First-principles data

Calculations on tetragonal MgSbZr [P4/nmm] with MS-B86bl yield an atomic volume of 23.4 A^3/atom.
Calculations on CsH2I [Pmmn] (+1.6% biaxial strain in the (001) plane) with GGA-PBEsol yield an atomic volume of 30.3 A^3/atom.
With r2SCAN-L, we obtain for Ir2AgAuSn8 [I4/mmm] an atomic volume of 23.7 A^3/atom.
Calculations on orthorhombic AgAuCa2 [Amm2] with rev-vdW-DF2 yield an atomic volume of 25.8 A^3/atom.
Calculations on orthorhombic PtScZn [Cmcm] with r²SCAN yield an atomic volume of 17.1 A^3/atom.
With GGA-PBEsol, we obtain for MgLaCo2P2 [P-3m1] an atomic volume of 15.3 A^3/atom.
With HSE06+D3(BJ), we obtain for H2ScBr5 [P1] an atomic volume of 24.9 A^3/atom.
Calculations on In2Ga2N3As [Cm] with PET-OMat-S (machine-learned potential) yield an atomic volume of 16.6 A^3/atom.
With HSE, we obtain for rhombohedral F6GeSr [R-3m] an atomic volume of 12.7 A^3/atom.
In experiments on Ca3OSn (Pm-3m), the volume is 22.59 Å³/atom (diffraction). Calculations on antiperovskite Ca3OSn [Pm-3m] with GGA-PBEsol yield an atomic volume of 21.8 A^3/atom.
As measured, unstrained PdTi (Pm-3m) has a volume of 16.08 Å³/atom (diffraction). Calculations on B19 PdTi (-1.2% biaxial strain parallel to (100)) with HSE yield an atomic volume of 15.2 A^3/atom.
Calculations on tetragonal Hg4S5Zn [I-4m2] with vdW-DF-cx yield an atomic volume of 24.0 A^3/atom.
With GFN1-xTB (tight binding), we obtain for tetragonal GeSi9 [I-4] an atomic volume of 22.2 A^3/atom.
With r2SCAN+rVV10, we obtain for SrPtSn2Si [I4mm] an atomic volume of 23.1 A^3/atom.
With BLYP, we obtain for tetragonal AlBN2 [P-4m2] (+1.5% biaxial strain parallel to (110)) an atomic volume of 8.6 A^3/atom.
Calculations on cubic MgSi4Zn7 [P-43m] with HSE yield an atomic volume of 17.6 A^3/atom.
When unstrained Mg3BN3 (P63/mmc) is measured, the volume is 12.46 Å³/atom (diffraction). Calculations on Mg3BN3 [P4/mmm] (-2.4% uniaxial strain along [001]) with MS0 yield an atomic volume of 10.4 A^3/atom.
With EAM (force field), we obtain for orthorhombic Co3Fe6Ni [Amm2] an atomic volume of 11.5 A^3/atom.
With SG4, we obtain for orthorhombic AlIn [Pmmn] an atomic volume of 22.0 A^3/atom.
With GGA-PBEsol, we obtain for tetragonal AlBaMgSn2 [I-4m2] an atomic volume of 27.5 A^3/atom.
With MACE-MPA-0 (machine-learned potential), we obtain for hexagonal K3P [P63/mmc] an atomic volume of 35.3 A^3/atom.
With HSE, we obtain for rhombohedral CaO3Pd [R-3] an atomic volume of 12.5 A^3/atom.
With GGA-PBEsol, we obtain for monoclinic AlAu3Ga2Se6 [C2/m] an atomic volume of 23.1 A^3/atom.
Calculations on Cs2ZnF4 [I4/mmm] with GGA-PBEsol yield an atomic volume of 18.6 A^3/atom.
Calculations on Hf3TiC4 [I4/mmm] with PET-OMat-S (machine-learned potential) yield an atomic volume of 12.0 A^3/atom.
Calculations on monoclinic C2F4 [P21/c] (under 1 GPa) with vdW-DF3-opt1 yield an atomic volume of 11.2 A^3/atom.
Calculations on tetragonal CuHg2S4Sb [I-42m] with HSE yield an atomic volume of 24.9 A^3/atom.
Calculations on cubic PdPt7 [Fm-3m] with PET-OMat-S (machine-learned potential) yield an atomic volume of 15.6 A^3/atom.
Calculations on rhombohedral Al2CuTi [R3m] with optB86b-vdW yield an atomic volume of 15.0 A^3/atom.
With WC, we obtain for cubic Au2LiSn [Fm-3m] an atomic volume of 17.9 A^3/atom.
When RuSn2 (I4/mcm) is measured, the volume is 19.37 Å³/atom (diffraction). Calculations on RuSn2 [I4/mcm] with PET-OMat-S (machine-learned potential) yield an atomic volume of 20.1 A^3/atom.
Calculations on rhombohedral Al5InP6 [R3] with SCAN yield an atomic volume of 21.2 A^3/atom.